Simulation summary

Within r²SCAN, ZrMoS2Te2 [P3m1, no. 156] is found to have an electronic density of states near the Fermi level (within about 0.4 eV) of 0.355 states/eV per atom.

Within HSE06+D3(BJ), a sheet of Hf2ZrNbS8 [Pm] (1 layer) (remark: doubtful: it includes the strain energy of another functional's geometry) is found to have a formation enthalpy of -1.5 eV atom⁻¹.

RbK2H2F [I4/mmm, no. 139] was studied in MS0, where its harmonic mean of the directional hole effective masses equals 1.621 m_0.

A (001) slab of strontium mononitride (SrN) [C2/m, no. 12] (thickness t = 13.3 Å) was studied in r²SCAN, where its average nearest-neighbor distance ⟨d_NN⟩ equals 2.192 Å, its distance between the top and bottom atomic planes of the slab equals 11.77 Å and its shortest interatomic contact equals 1.213 Å.

A tungsten-for-titanium substitution (WTi) in TiNb2TaC4 [P4/mmm, no. 123] (W doping level: 12.5%) was studied in HSE, where its electronic density of states near the Fermi level (within about 0.4 eV) equals 0.272 states/eV per atom.

Within r²SCAN+SOC, a neutral silicon vacancy defect (VSi) in LaAu2GaSi [P4/nmm, no. 129] (40-site supercell, all Δμ = 0 relative to the elemental phases) is found to have an E_f of 1.8 eV.

A (100) slab of D022 VPd3 [I4/mmm, no. 139] (thickness t = 7.6 Å) was studied in r²SCAN (remark: not the ground state), where its magnetic moment equals 0.5 μB/atom.

Ra2CaWO6 [Fm-3m] was studied in MS0 (remark: doubtful), where its harmonic mean of the directional hole effective masses equals 2.366 m_0.

A neutral sulfur vacancy defect (VS) in MgB2S4 [I4/m, no. 87] (periodic cell with 56 atoms) was studied in HSE, where its computed maximum bandgap in the neighbourhood of the Fermi energy equals 2.898 eV and its computed electronic gap between occupied and empty levels equals 2.898 eV.

Within HSEsol, a hafnium-for-calcium substitution (HfCa) in Ca2AuZn4Si3 [P-4m2, no. 115] (1 in every 8 substituted) is found to have an electronic density of states near the Fermi level (within about 0.4 eV) of 0.207 states/eV per atom.

A (010) slab of Sr2Ag2ZrS5 [C2/m, no. 12] (thickness t = 5.8 Å) was studied in optB88-vdW, where its valence band maximum below the vacuum level equals 4.8 eV.

A (101) slab of Hf8Sn [I4/mmm, no. 139] (thickness t = 7.8 Å) was studied in SCAN+rVV10, where its electronic density of states near the Fermi level (within about 0.2 eV) equals 1.243 states/eV per atom.

Within HSEsol, a slab cut parallel to the (100) plane of lanthanum vanadium trioxide (LaVO3) (~8 Å thick, outermost O replaced by Se) is found to have a magnetic moment of 0.4 μB/atom.

Within HLE16, a (100) slab of RbLiCl2 [Cmcm, no. 63] (thickness t = 10.2 Å) is found to have a conduction band minimum below the vacuum level of 1.6 eV.

Si substituting for P in SrRuP2O8 [C2/m] (1 in 6) was studied in HSE (remark: doubtful), where its computed maximum bandgap in the neighbourhood of the Fermi energy equals 0.841 eV.

Within HSE, a (100) slab of Hf4Se [I-42d, no. 122] (thickness t = 16.5 Å) (remark: doubtful: it includes the strain energy of another functional's geometry) is found to have a γ_surf of 1.7 J/m2.

Within LDA, a (010) slab of NiYb [Pnma, no. 62] (thickness t = 5.8 Å) (remark: doubtful: it includes the strain energy of another functional's geometry) is found to have a γ_surf of 1.3 J/m2.

Within r²SCAN, an arsenic-for-aluminum substitution (AsAl) in gadolinium orthoaluminate perovskite [Pnma, no. 62] (1 in every 8 substituted) is found to have a cell spin magnetic moment of 56 μ_B and a largest atomic spin magnetic moment of 6.926 μ_B.

Within HSE, a (110) slab of Li4IrO4 [I4/m, no. 87] (thickness t = 10.1 Å) (remark: not the ground state; doubtful: two programs disagree under PBEsol) is found to have a largest atomic spin magnetic moment of 1.519 μ_B.

Ru substituting for Ta in Ba2BiTaO6 [C2/m] (1 in 4) was studied in B3LYP, where its computed maximum bandgap in the neighbourhood of the Fermi energy equals 2.044 eV, its computed electronic gap between occupied and empty levels equals 2.044 eV, its cell spin magnetic moment equals 3 μ_B and its largest atomic spin magnetic moment equals 1.851 μ_B. Experiment gives Ba2BiTaO6 (R-3) a band gap of 3.2 eV (film, 40 nm, optical absorption).

Within optB86b-vdW, chromium diarsenide (CrAs2) [Pnn2, no. 34] is found to have a largest atomic spin magnetic moment of 2.141 μ_B.

The (010) surface of orthorhombic BeSiN2 [Pna21] (11.5 Å film) was studied in rSCAN, where its conduction band minimum below the vacuum level equals 2.7 eV.

Within r²SCAN, Sr2AgGa [P4/mmm, no. 123] is found to have a cell volume per atom of 30 Å3/atom.

Within HSE, AlBN2 [R3m, no. 160] is found to have a computed band-gap energy of 4.5 eV.

indium orthovanadate (InVO4) [I4_1/a, no. 88] was studied in HSE, where its formation enthalpy equals -2.1 eV atom⁻¹.

Within GGA-PBEsol, the (110) surface of TiNbSi4 [F222] (4.1 Å film) is found to have an average nearest-neighbor distance ⟨d_NN⟩ of 2.491 Å, a distance between the top and bottom atomic planes of the slab of 2.280 Å and a shortest interatomic contact of 2.450 Å.

Within mBJ, MgVO3 [Cmcm, no. 63] is found to have a computed electronic gap between occupied and empty levels of 3.317 eV.

Within HSEsol, a (101) slab of Sc4ZrAg [P4/mmm, no. 123] (thickness t = 9.3 Å) (remark: doubtful: it includes the strain energy of another functional's geometry) is found to have a γ_surf of 1.5 J/m2.

A (101) slab of InGa2Sn [P4/nmm, no. 129] (thickness t = 8.2 Å) was studied in HSE, where its computed band-gap energy equals 0.0 eV.

A (010) film of Fe2C (about 10 Å thick, with Ni for the outermost Fe) was studied in HSE, where its computed band-gap energy equals 0.0 eV.

A niobium-for-copper substitution (NbCu) in CaCuO2 [P4/mmm, no. 123] (1 in every 8 substituted) was studied in r²SCAN, where its lattice parameter along the a axis equals 3.893 Å, its c lattice constant equals 3.155 Å, its average nearest-neighbor distance at the 4-coordinate dopant site equals 1.933 Å and its atomic volume change ΔΩ/Ω_0 equals 2.840 %.

Within r²SCAN+D3(BJ)-ATM, the (100) surface of ZrSnO4 [I-4m2] (7.9 Å film) is found to have a conduction band minimum below the vacuum level of 3.8 eV.